At the MS0 level, Mg3Y6Al2In (Immm) shows an energy of formation of -0.37 eV/atom. According to PET-MAD-S 1.6+D3(BJ) (machine-learned potential), TaRuBi (F-43m, cubic) has an energy of formation of -0.11 eV/atom. According to r²SCAN, BeZnTe2 (Pmn21, orthorhombic) has an energy of formation of -0.50 eV/atom. At the GGA-PBEsol level, Zn2SnTeSe3 (Cm) shows a shear modulus (Hill average) of 21.38 GPa, a Young's modulus (Hill average) of 54.56 GPa, a highest zone-centre vibration of the computed cell of 224.0 cm⁻¹, an energy of mixing from Zn2SnSe4 and Zn2SnTe4 in the P-42m structure of 9.144 meV/atom, a Poisson's ratio (Hill average) of 0.276 and a longitudinal speed of sound in a polycrystal of 3.538 km/s. At the HSE12s level, SrSiNb2O8 (C2/m, monoclinic) shows a lowest optical phonon at the zone centre (negative if imaginary) of 69.68 cm⁻¹. According to PET-OMat-S (machine-learned potential), NbCoSi (F-43m, cubic) has a volume of 15.0 Å³/atom. According to CHGNet 0.3.0 (machine-learned potential), SnNb2O6 (C2/c) has a volume of 13.7 Å³/atom. In experiments on SnNb2O6 (C2/c), the volume is 12.87 Å³/atom (diffraction). According to RS-DDH, NaLiTe (P42/mmc, tetragonal) has a calculated band gap of 3.71 eV. At the r²SCAN level, BaWF6 (Fm-3m, cubic) (+1% [001] uniaxial strain) shows a density of 3.794 g/cm³, a mean distance to the nearest neighbour of 2.043 Å, a shortest distance from Ba to its first shell of neighbours of 2.585 Å, a longest distance from Ba to its first shell of neighbours of 2.633 Å and a mean transverse strain of -0.079 %. According to HSE, LuTaO4 (P2/c) (+1.6% uniaxial strain along [010]) has a calculated band gap of 6.10 eV. At the r²SCAN level, CuTl3Sb2Te2 (P-4m2, tetragonal) (lattice parameters set to CuIn3Sb2Te2 values) (remark: without LO-TO splitting) shows a top optical phonon of 168 cm-1. At the LDA level, Sr3Al2As3P (C2, monoclinic) shows a mean electron mass of 0.53 m_e. At the vdW-DF2 level, VRh (Cmmm, orthorhombic) shows a density of states within about 0.2 eV of the Fermi level of 0.882 states/eV per atom and a mean Fermi velocity of 2.594 10⁵ m/s. At the SOGGA level, copper indium disulfide (P3m1, trigonal) shows a volume of 18.6 Å³/atom. When CuInS2 (I-42d) is measured, the volume is 21.22 Å³/atom (diffraction). According to rVV10, Bi4S3SeTe2 (R3m) has an energy of formation of -0.36 eV/atom. At the r²SCAN level, Ni5Ge (Cmmm) (on the lattice of Ni5Si) shows a lowest optical phonon at the zone centre (negative if imaginary) of 182.0 cm⁻¹.